Simulation summary

compound  symmetry  system  theory  result  measured
CaIn2  P63/mmc  La substituting for Ca, 1 in 12  DFT-PBE  lattice constant a 4.986 Å; lattice constant c 7.768 Å; mean distance from the doped site to its 14 nearest neighbours 3.560 Å; change in volume per atom 0.429 %  -
Ga2PAs  Pm  -  DFT-r2SCAN  lattice constant a 6.807 Å; lattice constant b 3.930 Å; lattice constant c 9.622 Å; density 4.748 g/cm³; mean distance to the nearest neighbour 2.384 Å; β of the conventional cell 90.01 °  -
Al2BAs3  P3m1  point defect Si_B (site 2 of 2), 1 in every 6 substituted  DFT-r2SCAN  lattice constant a 3.841 Å; lattice constant c 19.09 Å; mean distance from the doped site to its 4 nearest neighbours 2.530 Å; change in volume per atom 2.291 %  -
Fe2AsCl  P4mm  -  rev-vdW-DF2  lattice constant a 3.439 Å; lattice constant c 6.002 Å  -
ZrHfO4  I-4m2  Ga substituting for Hf, 1 in 5  DFT-PBE  lattice constant a 4.011 Å; lattice constant c 10.62 Å; mean distance from the doped site to its 6 nearest neighbours 2.034 Å; change in volume per atom -1.359 %  -
Ga2Zn3Ag3  Amm2  -  DFT-PBEsol  lattice constant a 4.642 Å; lattice constant b 5.665 Å; lattice constant c 9.478 Å  -
KMgAs  P4/nmm  -  DFT-PBE  lattice constant a 4.577 Å; lattice constant c 7.868 Å  a = 4.546, c = 7.716 Å
MoWO4  P-6m2  point defect Sb_W, 1 in every 4 substituted  PBE+D3(BJ)  lattice constant a 2.871 Å; lattice constant c 9.959 Å; mean distance from the doped site to its 6 nearest neighbours 2.200 Å; change in volume per atom 3.018 %  -
Al5PAs3Sb  R3m  Sn substituting for As (site 1 of 3), 1 in 12  DFT-r2SCAN  lattice constant a 4.059 Å; lattice constant c 50.29 Å; mean distance from the doped site to its 4 nearest neighbours 2.588 Å; change in volume per atom 1.278 %  -
beta-GaS  P6_3/mmc  point defect Cl_S, 1 in every 16 substituted  r2SCAN+D3(BJ)  lattice constant a 3.580 Å; lattice constant c 15.52 Å; mean distance from the doped site to its 3 nearest neighbours 2.579 Å; change in volume per atom 0.211 %  -
wurtzite SiGe  -  -  DFT-PBEsol  lattice constant a 3.899 Å; lattice constant c 6.441 Å; density 3.944 g/cm³; mean distance to the nearest neighbour 2.393 Å; mean distance from Ge to its 4 nearest neighbours 2.397 Å  -
HfSi2  Fddd  -  DFT-PBEsol  lattice constant a 5.002 Å; lattice constant b 8.509 Å; lattice constant c 8.871 Å; density 8.257 g/cm³; mean distance to the nearest neighbour 2.623 Å; shortest distance between two atoms 2.601 Å  HfSi2 (Cmcm): density 7.981 g/cm³ (X-ray)
KB3H3  Fm-3m  -  DFT-PBEsol  lattice constant a 8.690 Å; density 1.509 g/cm³; mean distance to the nearest neighbour 1.481 Å; mean distance from K to its 24 nearest neighbours 3.150 Å  a = 8.839 Å (diffraction)
AlYSc2N4  Pmmm  -  DFT-PBEsol  lattice constant a 3.137 Å; lattice constant b 4.594 Å; lattice constant c 6.293 Å; density 4.795 g/cm³; mean distance to the nearest neighbour 2.173 Å; mean distance from Al to its 6 nearest neighbours 2.165 Å  -
Zn2MgO3  Cm  point defect Cu_Mg (site 2 of 2), 1 in every 6 substituted  DFT (LDA)  lattice constant a 11.66 Å; lattice constant b 3.217 Å; lattice constant c 7.558 Å; mean distance from the doped site to its 4 nearest neighbours 1.958 Å; change in volume per atom -0.190 %  -
HfSiC2  R3m  (0001) biaxial strain ε∥ = +2.25%, ordered-cell indexing  DFT-PBE  lattice constant a 3.384 Å; lattice constant c 16.59 Å  -